PBEsol gives Ba₂CN₂BrI (space group Cm) a volume per atom of 27.7 Å3/atom.

GFN1-xTB (tight binding) predicts that Al₂B₅N₆P (space group R3m) (+3% (0001) biaxial strain) has a volume per atom of 8.7 Å3/atom.

PBEsol predicts that Na2ZnPbSeS3 (space group Cm) has a volume per atom of 26.1 Å3/atom.

Measurements on unstrained CuGaS2 (I-42d) find a volume of 18.75 Å³/atom (diffraction). PBEsol gives chalcopyrite CuGaS2 (space group I-42d) (+1.5% biaxial strain in the (001) plane) a volume per atom of 18.5 Å3/atom.

PBEsol gives Cu₂GeSTe₂ (space group Imm2) (ε_[001] = -1.5%, uniaxial) a volume per atom of 23.1 Å3/atom.

PET-MAD-S 1.6 (machine-learned potential) predicts that Ga₄Au₅AgCa₂ (space group Immm) has a volume per atom of 19.4 Å3/atom.

PBEsol predicts that Cu₃NbMg₂ (space group P4/mmm) has a volume per atom of 14.8 Å3/atom.

SG4 gives Zr2SiGeTeSe (space group Pmm2) (remark: doubtful: it relaxed to a cell whose proportions differ from the given one's by over 8%) a volume per atom of 19.6 Å3/atom.

PET-OMat-S+D3(BJ) (machine-learned potential) predicts that GaInSe₂I₂ (space group P1) has a volume per atom of 32.5 Å3/atom.

When NiO (Fm-3m) is measured, the volume is 9.11 Å³/atom (diffraction). MACE-MPA-0 (machine-learned potential) predicts that nickel oxide (space group Cmcm) has a volume per atom of 9.4 Å3/atom.

PBEsol predicts that SnPb₂SrO (space group P4/mmm) has a volume per atom of 25.0 Å3/atom.

HSE03 predicts that Ti8Mo2NiPt (space group I4/mmm) has a volume per atom of 15.6 Å3/atom.

HSE06 gives AlGa₂NSb₂ (space group P3m1) a volume per atom of 23.0 Å3/atom.

r2SCAN gives Mo₇Ti (space group P4/mmm) (-3% (001) biaxial strain) a volume per atom of 15.0 Å3/atom.

Experiment gives IrTa (Pmma) a volume of 15.47 Å³/atom (diffraction). HSEsol predicts that L10 IrTa has a volume per atom of 15.4 Å3/atom.

HSE06 gives GaAgZr (space group I4mm) a volume per atom of 18.3 Å3/atom.

HSE06 predicts that GaTa₄Ge (space group I422) has a volume per atom of 16.7 Å3/atom.

LDA gives lithium hexafluorotantalate (space group Fm3̄m) a volume per atom of 14.1 Å3/atom.

revTPSS gives Hf₂As₃S (space group P4mm) a volume per atom of 18.1 Å3/atom.

r2SCAN predicts that V3Mn2Fe (space group P4/mmm) (remark: doubtful) has a volume per atom of 13.3 Å3/atom.

In the lab, unstrained NbIr3 (Pm-3m) shows a volume of 14.72 Å³/atom (diffraction). r2SCAN gives NbIr3 (space group Pm-3m) (+2% uniaxial strain along [110]) a volume per atom of 15.0 Å3/atom.

LDA predicts that AuZr₂Hf (space group P4/mmm) has a volume per atom of 20.0 Å3/atom.

HSE06 predicts that YCa₂S₃ (space group P3̄m1) (ε_[0001] = +1.5%, uniaxial) has a volume per atom of 22.3 Å3/atom.

HSE06 gives Au₄RbKCs₂Se₄ (space group Imm2) a volume per atom of 36.2 Å3/atom.